Simulation summary

Hg<sub>2</sub>U in P6/mmm | HSE06 hybrid DFT | volume: 23.1 Å³/atom [expt.: volume = 23.00 Å³/atom (diffraction)]
Mo<sub>3</sub>TiS<sub>6</sub>Te<sub>2</sub> in P3m1 | rev-vdW-DF2 | volume: 19.7 Å³/atom
ZrSrBaS<sub>4</sub> in P2<sub>1</sub>/m | HSE06 hybrid DFT | volume: 29.6 Å³/atom
Ga<sub>2</sub>InB<sub>2</sub>As<sub>5</sub> in R3m | MACE-MPA-0 (machine-learned potential) | volume: 21.0 Å³/atom
4H-germanium carbide | r2SCAN+D3(BJ)-ATM | volume: 11.8 Å³/atom
C<sub>11</sub>H<sub>15</sub>CuCl<sub>2</sub>N<sub>2</sub>O<sub>2</sub> in P1, at p = 2 GPa | PET-MAD-S 1.6+D3(BJ) (machine-learned potential) | volume: 8.7 Å³/atom
wolframite-type GaTaO4 in P2/c, +2% biaxial strain in the (010) plane | PET-OMAD-S (machine-learned potential) | volume: 10.9 Å³/atom
In2Ga2BAs5 in Cm | MACE-MPA-0 (machine-learned potential) | volume: 23.9 Å³/atom
Sn<sub>2</sub>Na<sub>2</sub>O<sub>5</sub> in C2/m | MACE-MPA-0 (machine-learned potential) | volume: 16.9 Å³/atom
Li<sub>2</sub>Au<sub>2</sub>La in I4/mmm, +1.6% (001) biaxial strain | GGA-PBEsol | volume: 20.9 Å³/atom
InPd<sub>3</sub> in Pm-3m, +1.6% strain applied along the [111] axis | vdW-DF3-opt1 | volume: 15.9 Å³/atom
Sn4Ge4SeSTe6 in Pm | GGA-PBEsol | volume: 27.0 Å³/atom